First-principles data

| Crystal | Symmetry | System | experiment | Method | Remark | Result |
|---|---|---|---|---|---|---|
| Sr3NiPtO6 | R-3c | neutral F_i defect, cell size N_atoms = 44 | - | PBE0-1/3 | - | theoretical maximum bandgap in the neighbourhood of the Fermi energy 3.298 eV; theoretical energy gap between occupied and unoccupied states 1.623 eV; total magnetic moment per cell 9 μ_B; largest on-site spin moment 1.770 μ_B |
| double perovskite Sr2AlTaO6 | - | S_O defect, S doping level: 16.7% | - | r2SCAN+D3(BJ)-ATM | - | theoretical maximum bandgap in the neighbourhood of the Fermi energy 4.006 eV; theoretical energy gap between occupied and unoccupied states 4.006 eV |
| In2GaAlSe6 | C2/c | (001) surface, 5.3 Å film | - | r2SCAN+D4+SOC | doubtful: it includes the strain energy of another functional's geometry | surface formation energy 0.2 J m⁻² |
| (100)-oriented K2PtAs2 surface | Cmcm | 6.3 Å thick film | - | PBEsol | - | conduction band minimum below the vacuum level 1.3 eV |
| K2SrCr2O8 | R-3m | neutral Cr vacancy, 26-atom cell | - | r2SCAN | doubtful: the cell's symmetry or starting geometry may have kept it from a lower structure | mean outward relaxation of the nearest neighbours around the defect -0.352 Å; maximum change in position of a host atom 0.366 Å |
| (100)-oriented LaPtAlSi2 surface | I4mm | 8.7 Å thick film | - | rev-vdW-DF2 | doubtful: it includes the strain energy of another functional's geometry | surface formation energy 1.2 J m⁻² |
| K2OsBr6 | Fm-3m | - | - | r2SCAN+SOC | - | density of states within about 0.4 eV of the Fermi energy 0.299 states/eV per atom; largest on-site spin moment 1.341 μ_B; maximum absolute local orbital moment 0.415 μ_B |
| BaMg8Al4 | I4/mmm | Cd substituting for Mg (10-fold site), 1 in 32 | - | HSE06 | - | density of states within about 0.4 eV of the Fermi energy 0.328 states/eV per atom |
| Cd4HgSTe4 | R3m | - | - | LDA | doubtful: it includes the strain energy of another functional's geometry | formation energy -0.3 eV atom⁻¹ |
| (100)-oriented CrB-type ZrSi surface | - | 7.5 Å thick film | - | HSE06 | - | work function φ 4.0 eV |
| Ga2SSeTe | Cc | Br substituting for Se, 1 in 6 | - | r2SCAN | - | a-axis lattice constant 12.06 Å; lattice parameter b 6.910 Å; lattice parameter c 7.774 Å; average distance from the dopant site to its 3 nearest neighbors 2.660 Å; relative change in mean atomic volume 1.639 % |
| ZnCd2HgTe4 | P-42m | - | - | N12-SX | - | theoretical energy gap 1.1 eV |
| Ta6WMo | I4/mmm | (100) surface, 6.9 Å film | - | r2SCAN+SOC | doubtful: it includes the strain energy of another functional's geometry | surface formation energy 2.8 J m⁻² |
| Ag2MnSnS4 | I-4 | - | Ag2MnSnS4 (monoclinic): band gap 2.0 eV | evGW@r2SCAN | - | theoretical maximum bandgap in the neighbourhood of the Fermi energy 1.584 eV; theoretical energy gap between occupied and unoccupied states 1.584 eV |
| CrPd3Cu3 | P6_3/m | - | - | PBEsol | not the ground state | lowest Γ-point phonon frequency excluding acoustic modes (imaginary reported as negative) 99.20 1/cm |
| In2PAs | Cm | (010) surface, 8.5 Å film | - | r2SCAN+D3(BJ)-ATM | doubtful: it includes the strain energy of another functional's geometry | surface formation energy 0.7 J m⁻² |
| (010)-oriented Cd3SSe2 surface | Cc | 12.7 Å thick film | - | HSE06 | - | ionization potential 6.3 eV |
| MgNb2Ir2 | P4/mbm | (100) surface, 3.8 Å film | - | HSE06 | - | density of states within about 0.2 eV of the Fermi energy 0.921 states/eV per atom |
| Cu2CdGeS4 | I-42m | neutral Cu-on-Cd antisite, 32-atom cell | undoped Cu2CdGeS4 (orthorhombic wurtzite-like, Pmn21): band gap 2.05 eV (quoted from earlier experiment) | HSE06 | - | theoretical maximum bandgap in the neighbourhood of the Fermi energy 1.556 eV; theoretical energy gap between occupied and unoccupied states 0.000 eV |
| TiRh5 | Cmmm | (100) surface, 7.6 Å film | - | r2SCAN | - | density of states within about 0.2 eV of the Fermi energy 1.264 states/eV per atom |
| (10-11)-oriented Pt4Ag surface | R-3m | 9.5 Å thick film | - | HSE06 | - | theoretical energy gap 0.0 eV |
| Y2Cu6Al | P-3m1 | - | - | r2SCAN | - | density of states within about 0.4 eV of the Fermi energy 0.462 states/eV per atom |
| Sc8C2BiPb3 | Amm2 | - | - | PET-OMat-S (machine-learned potential) | - | volume 22 Å^3/atom |
| (001)-oriented In2SnO5 surface | Cmcm | 10.5 Å thick film | - | r2SCAN | - | conduction band minimum below the vacuum level 5.3 eV |